Rb5AgSOTe [P4mm]
functional: GW (G₀W₀@HSE06)
calculated band gap: 3.33 eV

η-AuSn$_4$ [Ccce, no. 68], -3% [100] uniaxial strain
functional: r²SCAN
cell length a: 6.295 Å
lattice constant b: 12.20 Å
cell parameter along the c axis: 6.570 Å
mass per unit volume: 8.845 g/cm3
avg. NN distance r$_{NN}$: 2.871 Å
distance from gold to the closest atom in its first coordination shell: 2.871 Å
lab value: AuSn4 (Ccce): a = 6.547, b = 11.757, c = 6.496 Å (X-ray diffraction, on the paper's own axes); unstrained AuSn4 (Aea2): density = 8.931 g/cm³ (297.8 K, specific gravity of alloy at this composition)

SnGeO$_4$ [I$\bar{4}$m2, no. 119], P = 5 GPa
functional: DSH
calculated band gap: 4.73 eV

MgCd$_2$SSe$_2$ [P3m1, no. 156]
functional: PBEsol
volume per atom: 20.7 Å³/atom

Be$_4$SiC$_3$N$_8$ [C2, no. 5]
functional: r²SCAN
hole effective mass m$_h$* harmonically averaged over directions: 1.716 mₑ
frequency of the highest optical mode at Γ in the computed cell: 2288 cm^-1

La$_2$MnCoSi$_6$ [Amm2, no. 38]
functional: r²SCAN
longest center-to-vertex distance in the Si coordination polyhedron: 2.309 Å

MgCd4Te2Se3 [P1]
functional: DD-RSH-CAM
calculated direct band gap: 2.032 eV

Sr$_4$O$_2$IBr$_3$ [Cm, no. 8]
functional: LDA
electron effective mass: 0.31 mₑ

Cu [Fm-3m], +1.8% shear strain between [001] and [110]
functional: SevenNet-0 (machine-learned potential)
strain energy E$_s$: 0.600 meV per atom
tangential stress: 0.908 GPa

Cs$_3$RbAu$_2$AsP [Pm, no. 6]
functional: PET-MAD-S 1.6 (machine-learned potential)
heat of formation: -0.59 eV/atom

Nb$_2$AlMo [P4/mmm, no. 123]
functional: MACE-MPA-0 (machine-learned potential)
Hill shear modulus: 64.09 GPa
polycrystalline Young's modulus (Hill): 170.4 GPa
elastic modulus C$_{11}$: 276.9 GPa
elastic modulus C$_{12}$: 137.8 GPa
elastic modulus C$_{13}$: 118.5 GPa
elastic modulus C$_{33}$: 212.2 GPa

ScGa2N3 [Immm], on the lattice of ScIn2N3
functional: HSE06
calculated direct band gap: 1.417 eV

InGaBi$_2$S$_2$ [Cm, no. 8], +1.12% shear, axes [001] and [010]
functional: SevenNet-0+D3(BJ) (machine-learned potential)
strain energy E$_s$: -0.017 meV per atom
tangential stress: -0.009 GPa

In$_2$Al$_3$AsBi$_4$ [R3m, no. 160]
functional: LDA
DOS within ~0.2 eV of E$_F$: 0.063 states/eV per atom

Pb$_2$BiNbO$_6$ [P4/mmm, no. 123]
functional: PBEsol
heat of formation: -1.48 eV/atom

Sb₄SSeTe₄ [Pm, monoclinic]
functional: BEEF-vdW
remark: doubtful
hole effective mass m$_h$* harmonically averaged over directions: 0.474 mₑ

Ir$_2$Si [Fm$\bar{3}$m, no. 225]
functional: PET-OMat-S (machine-learned potential)
heat of formation: -0.46 eV/atom

downeyite (selenium(IV) oxide), +1.5% shear, axes [110] and [001]
functional: HSE06+D3(BJ)
calculated band gap: 5.19 eV

HgZn$_4$S$_4$Te [R3m, no. 160]
functional: PBEsol0
calculated direct band gap: 1.421 eV

Ca2Pb3O8 [C2/m]
functional: HISS+SOC
calculated band gap: 3.18 eV

AgCu$_2$I$_4$ [P$\bar{4}$2m, no. 111]
functional: r2SCAN+SOC
remark: doubtful: it includes the strain energy of another functional's geometry
heat of formation: -0.37 eV/atom

K$_2$FBr [R$\bar{3}$m, no. 166]
functional: evGW@r2SCAN
calculated band gap: 7.85 eV

KLiIn$_2$Se$_4$ [I$\bar{4}$, no. 82]
functional: PBEsol
lowest optical phonon frequency at Γ (imaginary shown as negative): 45.94 cm^-1
orientationally averaged electronic relative permittivity ε$_r$,∞: 5.876
zero-frequency electronic refractive index (directional average): 2.424

LuTi$_2$AlGa$_3$ [Fmm2, no. 42]
functional: r2SCAN+SOC
DOS within ~0.4 eV of E$_F$: 0.741 states/eV per atom
alloy formation enthalpy from the I4/mmm parent compounds LuTi$_2$Ga$_4$ and LuTi$_2$Al$_4$: -2.904 meV per atom

Hf$_2$TiAl [Fm$\bar{3}$m, no. 225]
functional: HSE06
calculated band gap: 0.00 eV

Au$_4$Al$_3$ [I4/mmm, no. 139]
functional: PBEsol
elastic modulus C$_{33}$: 264.9 GPa
elastic modulus C$_{44}$: 43.86 GPa
Poisson's ratio (Voigt–Reuss–Hill average): 0.370

CuSnBi [F$\bar{4}$3m, no. 216], P = 3 GPa
functional: PBEsol
lowest optical phonon frequency at Γ (imaginary shown as negative): 97.57 cm^-1

Ga$_4$Al$_3$P$_3$Sb$_4$ [R3m, no. 160]
functional: HSEsol
volume per atom: 24.6 Å³/atom

CsCd$_2$BO$_3$Cl$_2$ [R32, no. 155]
functional: PBEsol0
calculated band gap: 4.91 eV

TiMoAuAl [Pmmm, no. 47]
functional: PBEsol
DOS within ~0.2 eV of E$_F$: 0.673 states/eV per atom
mean Fermi speed: 3.104 10⁵ m/s
Hill shear modulus: 74.18 GPa
polycrystalline Young's modulus (Hill): 195.9 GPa
isotropically averaged Drude plasma energy: 3.896 eV
mean ρ$_0$ × λ over crystal directions: 13.60 10⁻¹⁶ Ω m²

LaCo$_3$Pd$_2$ [Cmmm, no. 65], -2% [010] uniaxial strain
functional: HISS
net magnetization: 0.96 Bohr magnetons per atom

GeSiO$_4$ [P222$_1$, no. 17], constrained to the SnSiO$_4$ lattice
functional: HSE06
calculated band gap: 5.64 eV